PuGe3 [Pm-3m] by HSE06 (remark: not the ground state) -> calculated energy band gap 0.00 eV
BiBa2KO5 [Immm], (010)-oriented surface, 12.9 Å film by vdW-DF2 -> calculated energy band gap 0.85 eV
Ag2ThBa2Se5 [C2/m], (100)-oriented surface, 6.3 Å film by vdW-DF2 -> calculated energy band gap 0.64 eV
Al3NiRh2 [P4/mmm], (110)-oriented surface, 8.4 Å film by HSE06 -> calculated energy band gap 0.00 eV
WBa2O3F4 [Cc] by HSE06 -> calculated energy band gap 5.21 eV
Ni4Pt4Fe [I4/mmm], (110)-oriented surface, 11.1 Å film by HSE06 -> calculated energy band gap 0.00 eV
Sr2AsI, film with its surfaces parallel to the (11-20) planes, about 9 Å thick (on the ordered crystal's own axes) by r2SCAN -> calculated energy band gap 1.53 eV
Al5Cu2AgCo2 [Cm], (010)-oriented surface, 4.0 Å film by HSE06 -> calculated energy band gap 0.00 eV
MoTiZr2Se8 [C2/m], atomically thin sheet, 1 layer by HSE06 -> calculated energy band gap 0.00 eV
Ni2La3Si3 [Cmcm] by HSE06 -> calculated energy band gap 0.00 eV
CdLiAgSiSe3S [P1] by GW (G₀W₀@r2SCAN) -> calculated energy band gap 2.38 eV
orthorhombic copper germanate by SOGGA -> calculated energy band gap 0.00 eV; vs lab value: band gap = 3.5 eV (orthorhombic chain germanate, optical absorption)